{"formula": "alpha-SnCsI3", "xc": "DFT (PBEsol)", "mean atomic volume [A^3/atom]": 46.7, "lab value": "SnCsI3 (Pnma): volume = 43.59 Å³/atom (300 K, diffraction)"}
{"formula": "LiGaS2", "sg": "R3m", "xc": "DFT (PBEsol)", "mean atomic volume [A^3/atom]": 19.6, "lab value": "LiGaS2 (Pna21): volume = 20.01 Å³/atom (diffraction)"}
{"formula": "fcc Rh", "xc": "SCAN", "mean atomic volume [A^3/atom]": 13.8, "lab value": "volume = 13.75 Å³/atom (diffraction)"}
{"formula": "Ag5PS4Cl2", "sg": "Amm2", "xc": "LAK", "mean atomic volume [A^3/atom]": 23.1, "lab value": "volume = 21.53 Å³/atom (diffraction)"}
{"formula": "Cu2CdMgO4", "sg": "Pm", "xc": "PET-OMat-S (machine-learned potential)", "mean atomic volume [A^3/atom]": 12.8}
{"formula": "PdCuCoSn", "sg": "P3m1", "xc": "DFT-LDA", "mean atomic volume [A^3/atom]": 15.3}
{"formula": "PbSi5Ge6", "sg": "Cm", "xc": "vdW-DF-cx", "mean atomic volume [A^3/atom]": 23.2}
{"formula": "In2GaAlSe6", "sg": "P-6m2", "xc": "DFT (PBEsol)", "mean atomic volume [A^3/atom]": 24.3}
{"formula": "Ru7Ni", "sg": "Im-3m", "xc": "DFT (PBEsol)", "mean atomic volume [A^3/atom]": 13.4}
{"formula": "Pt2Pd2GeSi3", "sg": "Pm", "case": "+1% biaxial strain in the (001) plane", "xc": "DFT (PBEsol)", "mean atomic volume [A^3/atom]": 15.2}
{"formula": "NiSi", "sg": "P63/mmc", "case": "started as wurtzite", "xc": "vdW-DF2", "mean atomic volume [A^3/atom]": 16.9, "lab value": "NiSi (Pnma): volume = 12.09 Å³/atom (diffraction)"}
{"formula": "TiWS3Se", "sg": "P3m1", "xc": "PBE+D3(BJ)", "mean atomic volume [A^3/atom]": 18.4}